orthorhombic KDySiO4 (Pnma, orthorhombic) by DD-RSH-CAM (remark: 4f levels left out) => computed excess of the least direct gap over the band gap by DD-RSH-CAM 0.07 eV
Fe10BeSi6 (P-31m) by DFT (r2SCAN) => largest atomic moment 2.01 μB, magnetisation 1.11 T, size of the spin polarisation at Fermi level 49 %, lead of parallel spins over the best other order 62 meV per magnetic atom
Ti3VO6 (R3), (10-14) surface by DFT (r2SCAN) => surface energy 1.50 J/m2
cubic FeSi64 (P-43m, cubic) by DFT (r2SCAN) => net moment 0.00 μB/atom
monoclinic La2NiGaO6 (P21/c, monoclinic) by r²SCAN+U => volume 11.7 Å³/atom
monoclinic Na5SiO3N (P21/m, monoclinic) by DFT (r2SCAN) => energy of formation -1.60 eV/atom
tetragonal YPt4Al (I4/mmm, tetragonal) by DFT (r2SCAN) => density 15.25 g/cm³, energy above competing phases -9 meV/atom, cohesive energy 6.19 eV/atom, states at Fermi level 0.25 per eV per atom
orthorhombic lithium cobalt silicate (Pmn21, orthorhombic), neutral vacancy on the oxygen sublattice by r²SCAN+U => change of the net moment by a vacancy 0.00 μB
monoclinic Li2HoYTe4 (P2/m, monoclinic), (31-1) surface plane by r²SCAN+rVV10 => surface energy 0.46 J/m2
monoclinic Ge29Se27 (Cm, monoclinic), (100) surface plane by r²SCAN+D4 => surface energy 0.15 J/m2
orthorhombic Pt2SnBi (Pmmn, orthorhombic) by r²SCAN+rVV10 => volume 21.4 Å³/atom
Zn2Be8PoTe9 (P1) by r²SCAN+rVV10 => net moment 0.00 μB/atom
rhombohedral Ho6Ni13Ga3 (R-3m, rhombohedral) by DFT (r2SCAN) => energy of formation -0.52 eV/atom
rhombohedral Mg2CuZn3 (R-3m, rhombohedral), (11-23) surface plane by DFT (r2SCAN) => work function 4.11 eV
orthorhombic Y3Pd3Ga8 (Immm, orthorhombic), (100) surface plane by DFT (r2SCAN) => work function 4.14 eV
tetragonal NaTa7Nb2W4Se2 (P4/mmm, tetragonal) by DFT (r2SCAN) => mean surface energy of the equilibrium shape 0.76 J/m², share of the equilibrium shape on its main form of face 76 %, flatness of the equilibrium shape 6.1, elongation of the equilibrium shape 1, sphericity of the equilibrium shape 0.55, formation energy of a 5 nm particle -0.109 eV per atom
monoclinic In7AlAs8 (C2, monoclinic), (102) surface plane by r²SCAN+rVV10 => ionization energy 5.17 eV
cubic BiZn6IO12 (Pa-3, cubic) by hybrid DFT (HSE06) => computed band gap 2.05 eV
triclinic Ca3V12O29(BO3) (P1, triclinic) by hybrid DFT (HSE06) => density 3.42 g/cm³, energy above competing phases 47 meV/atom
MoGa31Sn7Sb16Te8Se (Cm) by r²SCAN+rVV10 => energy of formation -0.15 eV/atom
Ti5Ge4 (P41212) by DFT (r2SCAN) => net moment 0.00 μB/atom
Hf2TeO7 (P21/c) by DFT (r2SCAN) => computed least direct gap 2.70 eV
WCoB (Pnma), (112) surface, no spin by DFT (r2SCAN) => work function 4.89 eV
orthorhombic SiS2 (Ibam) by DFT (r2SCAN) => density 1.92 g/cm³, energy above competing phases -440 meV/atom, cohesive energy 4.28 eV/atom; vs measured: density = 2.02 g/cm³ (orthorhombic), cohesive energy = 4.21 eV per atom (heats of formation)
triclinic HgAu7TcSb7F48 (P-1, triclinic) by r²SCAN+rVV10 (remark: the magnetic order is undecided) => largest atomic moment 1.67 μB, magnetisation 0.04 T, lead of parallel spins over the best other order 0.0 meV per magnetic atom
tetragonal HgIn2SnSe2S4 (I41/amd, tetragonal) by r²SCAN+rVV10 => bulk modulus 52 GPa
hexagonal YPt2B (P6222, hexagonal), (21-30) surface plane by DFT (r2SCAN) => surface energy 1.83 J/m2
orthorhombic Cs2HfI4Br2 (Imm2, orthorhombic) by hybrid DFT (HSE06) => computed least direct gap 3.10 eV, computed band gap with spin-orbit coupling 2.79 eV
L12 yttrium trialuminide by DFT (r2SCAN) => energy of formation -0.44 eV/atom; vs measured: YAl3 (P63/mmc): formation enthalpy = -185.6 kJ/mol (Calvet calorimetry)
orthorhombic Cs4Mg3Cd3Te8 (I222, orthorhombic) by r²SCAN+rVV10 => bulk modulus 20 GPa
Al4C3 (R-3c) by hybrid DFT (HSE06) => computed least direct gap 1.28 eV
cubic PdInSb (F-43m, cubic), hydrogen interstitial by DFT (r2SCAN) => binding energy of one added H atom -1.15 eV, volume that one added H atom takes up 10.7 Å³, change of the cell's net moment with one H atom added 0.00 μB